DFT results

Q: What does HSE03 give for Cu$_2$InAlO$_4$ (P$\bar{3}$m1)?
A: The calculated band-gap energy is 1.80 eV.

Task: estimate the r2SCAN result for Mg$_2$GeSiO$_6$ (Cc) (-1.2% biaxial strain in the (010) plane).
Answer: calculated band-gap energy 4.12 eV

Task: estimate the HSE06 result for a sheet of MoSSe.
Answer: calculated band-gap energy 2.25 eV

Q: What does revPBE give for BiInO$_3$ (R$\bar{3}$)?
A: The calculated band-gap energy is 1.56 eV.

Task: estimate the HSE06@PBE result for Cs$_2$TlBiBr$_6$ (Fm$\bar{3}$m).
Answer: calculated band-gap energy 2.23 eV

Measurements on unstrained BaSnO3 (perovskite, Pm-3m) find a band gap of 3.2 eV.
Q: What does r2SCAN give for BaSnO$_3$ (I4/m) (on the lattice of BaTiO3)?
A: The calculated band-gap energy is 2.43 eV.

Q: What does HSE06@PBE give for Na2TaNbO6 (P4/mmm)?
A: The calculated band-gap energy is 3.64 eV.

Q: What does HSE06@PBE give for Al$_2$TaNbS$_8$ (C2) (+1.5% biaxial strain in the (001) plane)?
A: The calculated band-gap energy is 2.66 eV.

Task: estimate the HSE06@PBE result for bütschliite K$_2$CaC$_2$O$_6$.
Answer: calculated band-gap energy 6.54 eV

Q: What does GFN1-xTB (tight binding) give for Mo$_3$SnS$_8$ (P$\bar{6}$m2) (remark: doubtful: it relaxed to a cell whose proportions differ from the given one's by over 8%)?
A: The calculated band-gap energy is 0.59 eV.

Measurements on unstrained ZnO (phase not stated) find a band gap of 3.25 eV (host of activated phosphor).
Q: What does HSE06@PBE give for rock-salt ZnO (Fm-3m) (-0.8% biaxial strain in the (001) plane)?
A: The calculated band-gap energy is 2.70 eV.

Task: estimate the LAK result for ZrTiN$_2$ (Cm).
Answer: calculated band-gap energy 0.00 eV

Task: estimate the MS2 result for Ge$_3$SiO$_8$ (Immm) (-1.2% uniaxial strain along [100]).
Answer: calculated band-gap energy 2.40 eV

Task: estimate the PBE0 result for Ga$_3$As$_2$Bi (I$\bar{4}$m2) (on the lattice of Ga3As2Sb) (remark: doubtful: the run may have ended in a false, metastable or unconverged electronic or spin state).
Answer: calculated band-gap energy 0.00 eV

Measurements on Mg (P63/mmc) at ambient pressure find a band gap of 0 eV (a metal, no gap).
Task: estimate the PBE result for hcp Mg (at 0.5 GPa).
Answer: calculated band-gap energy 0.00 eV

Q: What does GFN1-xTB (tight binding) give for Mo2SSe3 (P-6m2) (-1% biaxial strain in the (0001) plane) (remark: doubtful: it relaxed to a cell whose proportions differ from the given one's by over 8%)?
A: The calculated band-gap energy is 0.47 eV.